| Compound | Symmetry | System | Method | Result | measured |
|---|---|---|---|---|---|
| Ga$_{4}$CdSb$_{4}$Se | R3m | - | HSE | calculated band gap 0.80 eV | - |
| Ba3Fe4Ni2Sb6 | C2/m | - | the learned potential PET-OMATPES, at its own relaxed structure and not DFT's | volume in a learned potential, at its own relaxed structure 24.45 Å³ per atom; formation energy in a learned potential, at its own relaxed structures -0.421 eV per atom; energy above rivals in a learned potential, at its own relaxed structures 183 meV per atom | - |
| Be$_{2}$MgN$_{2}$ | Fddd | - | GGA-PBE | density 2.93 g/cm³; energy above competing phases 103 meV/atom; cohesive energy 4.83 eV/atom | - |
| delafossite AgInO2 | R-3m | - | HSE | calculated least direct gap 2.52 eV | smallest direct gap = 3.0 eV (3-layer polytype, powder, diffuse reflectance) |
| Li$_{3}$Ge | C2/m | - | GGA-PBE | magnetic moment 0.00 μB per atom | - |
| La3NiSb5 | P63/mcm | - | r²SCAN | magnetic moment 0.00 μB per atom | - |
| Fe2As | Pnma | - | r²SCAN | density 7.52 g/cm³; cohesive energy 4.09 eV/atom; states at Fermi level 0.433 per eV per atom | - |
| B$_{9}$O | C2/m | - | HSE | calculated least direct gap 3.46 eV | - |
| InLiCs$_{2}$F$_{6}$ | P6$_{3}$mc | - | r²SCAN | magnetic moment 0.00 μB per atom | - |
| Eu$_{2}$PBr | R-3m | - | r²SCAN+rVV10 | volume 28.3 Å³ per atom | volume = 30.39 Å³/atom (diffraction) |
| Bi$_{2}$Ba$_{4}$S | I-42d | - | GGA-PBE | magnetic moment 0.00 μB per atom | - |
| FrCs2Bi | Fm-3m | - | r²SCAN+rVV10 | magnetic moment 0.00 μB per atom | - |
| GdMoB3 | P21/m | - | GGA-PBE | magnetic moment 0.00 μB per atom | - |
| Cd$_{5}$PtSr$_{3}$ | C2 | - | r²SCAN | volume 27.4 Å³ per atom | - |
| Bi$_{2}$CsO$_{3}$I | R3m | - | r²SCANh | volume 31.2 Å³ per atom | - |
| PtSbP | P2$_{1}$3 | - | GGA-PBE | volume 19.4 Å³ per atom | - |
| V$_{2}$ON | R-3m | non-spin-polarized | GGA-PBE | formation energy -1.36 eV per atom | - |
| potassium astatide | Pm-3m | - | r²SCAN | formation energy -1.46 eV per atom | - |
| ArNi$_{2}$F$_{6}$ | Fd-3m | - | r²SCAN+rVV10 | magnetic moment 0.22 μB per atom | - |
| V$_{2}$Nb | Fd-3m | - | r²SCAN | volume 15.1 Å³ per atom | - |
| ZnBa$_{2}$As$_{2}$ | Ibam | - | r²SCAN+rVV10 | bulk modulus 43 GPa | - |
| ZnCsBrCl$_{3}$ | P1 | - | r²SCAN | magnetic moment 0.00 μB per atom | - |
| SrB4O7 | P1 | - | GGA-PBE | magnetic moment 0.00 μB per atom | - |
| BeLiP | P4/nmm | - | r²SCAN | density 1.99 g/cm³; energy above competing phases -125 meV/atom; cohesive energy 3.59 eV/atom | density = 1.98 g/cm³ (anti-PbFCl type) |